Computed values

We ran r²SCAN on BaLaAgTe₃ (No. 63) and found that its cell volume per atom is 35 Å3/atom.

We ran r2SCAN+rVV10 on Fr₂SnBi₂ (No. 72) and found that its cell volume per atom is 50 Å3/atom.

We ran r2SCAN+rVV10 on Cs₂SnBr₂Cl₂ (No. 139) and found that its cell volume per atom is 39 Å3/atom.

We ran r²SCAN on Pb₂MgWO₆ (No. 31) and found that its cell volume per atom is 13 Å3/atom. Experiment gives Pb2MgWO6 (Pnma) a volume of 12.88 Å³/atom (diffraction).